| Crystal | Symmetry | Case | Method | Remark | Result | experiment |
|---|---|---|---|---|---|---|
| monoclinic Zr₂S₃ | C2/m | - | HSE06 | doubtful: it includes the strain energy of another functional's geometry | formation enthalpy -1.8 eV atom⁻¹ | - |
| Sr5SSe4 | I4/mmm | - | r2SCAN+SOC | - | atomic volume 30 Å³/atom | - |
| monoclinic Pb₂CdSn₂S₅ | C2/m | Sᵢ⁰, 30-atom cell | TM | - | theoretical ε(lowest unoccupied) − ε(highest occupied) 0.189 eV | - |
| Ba3TaSn2O9 | P4/mmm | neutral Ba interstitial, 30-atom cell, from the pure elements | HSE06 | doubtful: it includes the strain energy of another functional's geometry | defect formation enthalpy ΔHf 10.8 eV | - |
| η-AuSn4 | Ccce | - | r2SCAN | - | unit-cell edge length a 6.492 angstrom; b-axis length 12.04 angstrom; c-axis lattice parameter 6.536 angstrom; density 8.737 g/cm^3; mean distance to the closest neighbouring atom 2.892 angstrom; minimum distance between any two atoms 2.892 angstrom | a = 6.516 Å (298 K, Bond X-ray diffractometry, on the paper's own axes); AuSn4 (η, PtSn4 type, Aea2): density = 9.2 g/cm³ |
| rhombohedral Ti₈CN₄ | R3̄m | v(Ti)⁰ (4-fold site), 26-atom cell, from the pure elements | PBEsol | - | defect formation enthalpy ΔHf 4.5 eV | - |
| monoclinic AgBS₂ | P2₁ | - | r2SCAN | - | harmonic mean of the directional hole effective masses 1.291 m_e; shear modulus (VRH average) 13.05 GPa; E_Hill 34.84 GPa; Hill-averaged Poisson ratio 0.335; isotropic aggregate VP 3.644 km/s; aggregate shear-wave velocity VS 1.815 km/s | - |
| NbPd2 | Immm | In substituting for Pd, 1 in 18 | HSE06 | - | average DOS within approximately ±0.4 eV of the Fermi level 0.457 states/eV per atom | - |